Computed values

Task: estimate the DFT-r2SCAN result for the (110) surface of chalcopyrite CdGeAs2 (I-42d) (12.6 Å film).
Answer: average nearest-neighbor distance ⟨dNN⟩ 2.471 Å, slab thickness between the outermost nuclei 11.59 Å and shortest interatomic distance 2.326 Å

Task: estimate the DFT-PBE result for a trigonal ordered In₀.₅Sc₀.₅N(112̄0) slab (P3m1) (thickness t = 5.3 Å).
Answer: ionization potential (IP) 4.44 eV

Task: estimate the DFT-PBE result for monoclinic As4 Ga4 In2 P1 Sb1 (Pm).
Answer: ΔE_mix vs. Pm In₂Ga₄PAs₅ and Pm In₂Ga₄PSb₅ 12.48 meV atom⁻¹

Q: What does DFT-PBE give for FeB-type manganese monoboride?
A: The unit-cell parameter a is 5.442 Å, the b is 2.981 Å, the c is 4.112 Å, the mass per unit volume is 6.549 g/cm³, the average nearest-neighbor distance ⟨dNN⟩ is 1.982 Å and the shortest interatomic distance is 1.803 Å.
In the lab, it shows a = 5.539, b = 2.962, c = 4.127 Å (single crystal, 295 K, single-crystal X-ray diffraction, on the paper's own axes) and a density of 6.2 g/cm³ (288 K).

Q: What does PBE+D3(BJ) give for rhombohedral ordered In₀.₅Ga₀.₅S (R3m)?
A: The elastic stiffness c13 is 11.50 GPa, the elastic stiffness c33 is 36.42 GPa and the elastic stiffness c44 is 11.59 GPa.

Task: estimate the GFN1-xTB (tight binding) result for the neutral Se vacancy (V_{Se}) in hexagonal Nb1 S2 Se2 W1 (P6̄m2) (cell size N_atoms = 24).
Answer: density of states within about 0.4 eV of the Fermi energy 0.474 states/eV per atom

Q: What does HSE06@PBE give for In2Al2Se3S3 (C2)?
A: The calculated band gap Eg is 1.62 eV.

Q: What does PBE+D4 give for a trigonal ordered GaP₀.₅As₀.₅(112̄0) slab (P3m1) (thickness t = 3.9 Å)?
A: The electron affinity (EA) is 3.66 eV.

Task: estimate the PBE+D3(BJ) result for a Cl dopant on a S site (Cl_{S}) in trigonal S1 Se1 W1 (P3̄m1) (on 1 of 8 sublattice sites).
Answer: unit-cell parameter a 3.206 Å, c 12.46 Å, ⟨dNN⟩ (dopant site, 3-fold coordination) 2.497 Å and relative variation of the volume per atom -0.420 %

Task: estimate the revPBE result for a Co dopant on a Ca site (Co_{Ca}) (4-fold site) in orthorhombic dicalcium silicide (on 1 of 16 sublattice sites) (remark: doubtful: it includes the strain energy of another functional's geometry).
Answer: ΔE_sub 1.99 eV

Q: What does DFT-PBE give for an orthorhombic ordered NiGe₀.₅Si₀.₅(100) slab (Pmn2₁) (thickness t = 6.7 Å) (remark: doubtful: it includes the strain energy of another functional's geometry)?
A: The γ_surf is 1.61 J/m2.

Task: estimate the DFT-PBE result for a neutral Ga-on-As antisite (next to 4 In) in In2GaAsSb2 (Pm) (24-atom cell, from the pure elements) (remark: doubtful).
Answer: ΔEf 1.31 eV

Task: estimate the DFT-PBEsol result for a cubic ordered Mg₀.₅Cd₀.₅Ag(110) slab (Fm3̄m) (thickness t = 9.3 Å).
Answer: average nearest-neighbor distance ⟨dNN⟩ 2.835 Å, slab thickness between the outermost nuclei 7.454 Å and shortest interatomic distance 2.824 Å

Task: estimate the PBE0@PBE result for the (0001) surface of β-Si3N4 (P63/m) (7.3 Å film).
Answer: ionization potential (IP) 7.06 eV

Task: estimate the PET-OMat-S+D3(BJ) (machine-learned potential) result for monoclinic Al1 Ga1 In1 Sb3 (Pm).
Answer: B0 48 GPa

Q: What does BLYP give for BaMgGe (P4/nmm) (remark: doubtful: it includes the strain energy of another functional's geometry)?
A: The formation energy per atom is -0.53 eV per atom.